LaHfTaO6 [P2_12_12_1, orthorhombic] / r2SCAN meta-GGA / E_form: -3.61 eV/atom
Mo3Ir3Si [P6_3/m, hexagonal] / r²SCAN+rVV10 / E_form: -0.23 eV/atom
Hf5S8 [R-3m, rhombohedral] / r2SCAN meta-GGA / E_form: -1.78 eV/atom
2H-MoTe2 / r²SCAN+rVV10 / E_form: -0.30 eV/atom [experimental value: MoTe2 (P21/m): formation enthalpy -84 kJ/mol (powder, 298.15 K, quoted from O'Hare and Hope)]
Sr26SiO27 [R3m, rhombohedral] / r2SCAN meta-GGA / E_form: -2.90 eV/atom
LaTh2NbO8 [I-42m] / r2SCAN meta-GGA / E_form: -3.73 eV/atom
Al8NbMo3N16H8 [P6_3/mmc, hexagonal] / r2SCAN meta-GGA / E_form: -0.98 eV/atom
Co2Zr9S6 [P-62m, hexagonal] / r2SCAN meta-GGA / E_form: -1.23 eV/atom
TiVO3 [R-3, rhombohedral] / r2SCAN meta-GGA / E_form: -2.99 eV/atom
Th3Au3Pb4 [I-43d, cubic] / r2SCAN meta-GGA / E_form: -0.60 eV/atom
YHfIr2 [Fm-3m, cubic] / r2SCAN meta-GGA / E_form: -0.86 eV/atom
MgAs2O6 [P4_2/mnm, tetragonal] / r²SCAN+rVV10 / E_form: -1.73 eV/atom
In4B9N13 [Cm] / r2SCAN meta-GGA / E_form: -0.91 eV/atom
ZnGa2P4H4 [I-4, tetragonal] / HSE06 hybrid DFT / E_form: -0.27 eV/atom
Ag3HgRu4O12 [R3] / r2SCAN meta-GGA / E_form: -0.79 eV/atom
Li2PtSi [F-43m, cubic] / r2SCAN meta-GGA / E_form: -0.70 eV/atom